DFT results

Within DFT (PBEsol), NbSn₂ScO₆ (space group P4/mmm) (remark: doubtful) is found to have a hole conductivity effective mass (directional harmonic mean) of 0.391 m₀. Within MACE-MPA-0 (machine-learned potential), InCu3S3 (space group R-3) is found to have a second-order elastic constant C44 of 23.06 GPa, a Poisson's ratio ν_H in the Hill approximation of 0.311, a polycrystalline P-wave velocity of 4.058 km/s, a v_t (polycrystal) of 2.125 km/s and a θ_D^el of 269.4 K. Within RPBE, CuMnTe₂ (space group P3̄m1) is found to have an average volume per atom of 23.8 Å^3/atom. Sn₂SSe (space group R3̄m) (38% unlike-species pairs, R3̄m ordering) was studied in LAK (remark: doubtful: it includes the strain energy of another functional's geometry), where its formation enthalpy equals -0.29 eV per atom. Within GFN1-xTB (tight binding), Mo₄S₅Se₃ (space group P3m1) ((0001) in-plane biaxial strain of +1%) (remark: doubtful: it relaxed to a cell whose proportions differ from the given one's by over 8%) is found to have an electron effective mass of 0.80 m₀. Within DFT (PBE), BaSrTi2O6 (space group Amm2) (+2.4% biaxial strain in the (001) plane) is found to have a theoretical band gap of 2.07 eV. When Ba0.5Sr0.5TiO3 (alloy, Pm-3m) is measured, the optical gap is 3.05 eV (film, spin-coated at 5500 rpm on Si(100), annealed 850 C, reflectance Tauc plot). Within DFT (PBE), niobium phosphide (NbP) (space group I4₁md) ((001)-plane biaxial strain: +1.6%, cell clamped out of plane) (remark: without LO-TO splitting) is found to have a top zone-centre optical mode of 371 cm-1. In experiments on unstrained NbP (I41md), the highest zone-centre phonon is 391 cm⁻¹ (single crystal, Raman at room temperature). SnTl₂Ca (space group P4/mmm) was studied in AM05, where its density of states within about 0.2 eV of the Fermi energy equals 0.516 states/eV per atom.